First-principles data

compound  symmetry  case  functional  remark  result  expt.
tetragonal Ti2Fe4SnC  P4/mmm  at 2.5 GPa  LDA  -  volume 11.0 Å³ per atom  -
tetragonal MgCdTe2  P-4m2  +1.2% uniaxial strain along [001]  SevenNet-l3i5 (machine-learned potential)  -  energy relative to the unstrained cell 0.314 meV/atom; uniaxial stress, positive in tension 0.240 GPa  -
orthorhombic Tl2OsCl3Br3  Fmm2  +3.6% biaxial strain in the (001) plane  SevenNet-l3i5 (machine-learned potential)  -  energy relative to the unstrained cell 2.783 meV/atom; mean in-plane stress, positive in tension 0.383 GPa  -
orthorhombic CdMg3S2Se2  Cmm2  -  LDA (VWN)  -  calculated smallest direct gap 1.987 eV  -
TiSTe  -  sheet, +1% biaxial strain in its plane  RPBE  doubtful  density of states within about 0.2 eV of the Fermi level 0.339 states/eV per atom  -
anatase TiO2  I41/amd  -  SCAN  -  calculated smallest direct gap 2.843 eV  smallest direct gap = 3.5 eV (anatase)
orthorhombic Si3GeO8  Immm  -  GGA-PBE  -  energy of formation -2.35 eV per atom  -
orthorhombic cobalt monoboride  Pnma  -0.8% biaxial strain in the (001) plane  LDA  -  lattice constant a 4.997 Å; lattice constant b 3.008 Å; lattice constant c 3.883 Å; density 7.937 g/cm³; mean distance to the nearest neighbour 1.934 Å; shortest distance from B to its first shell of neighbours 1.826 Å  CoB (Pnma): a = 5.25, b = 3.042, c = 3.956 Å (powder X-ray diffraction, on the paper's own axes); unstrained CoB (Pnma): density = 7.25 g/cm³ (single crystal, 291 K, specific gravity)
tetragonal Sn2PbP2  P-4m2  -  SCAN  doubtful: it includes the strain energy of another functional's geometry  energy of formation 0.21 eV per atom  -
Ge3Si3N8  C2  -  GGA-PBE  -  calculated band gap 3.24 eV  -
hexagonal Ni3Au3Sn2  P-6m2  -  GGA-PBEsol  -  volume 15.8 Å³ per atom  -
kesterite CZTSe  I-4  -2.25% biaxial strain in the (001) plane  RPBE+D3  -  energy relative to the unstrained cell 4.715 meV/atom; mean in-plane stress, positive in tension -1.505 GPa  -
hcp iridium  -  -  GGA-PBEsol  -  density of states within about 0.2 eV of the Fermi level 1.154 states/eV per atom; shear modulus (Hill average) 159.7 GPa; Young's modulus (Hill average) 421.1 GPa; energy relative to the fcc structure 77.68 meV/atom  Ir (fcc, Fm-3m): shear modulus = 210 GPa, Young's modulus = 524 GPa
trigonal ZrSiC2  P3m1  P3m1 order with 38% unlike pairs  GGA-PBE  -  density 4.429 g/cm³; mean distance to the nearest neighbour 1.992 Å; lattice constant a 3.321 Å; lattice constant c 22.51 Å  -
Pb2Zn2SSe3  Pm  -  SevenNet-l3i5 (machine-learned potential)  -  bulk modulus 41 GPa  -
lonsdaleite silicon  -  -  GGA-PBE  -  volume 20.5 Å³ per atom  Si (Fd-3m): volume = 20.02 Å³/atom (300 K, diffraction)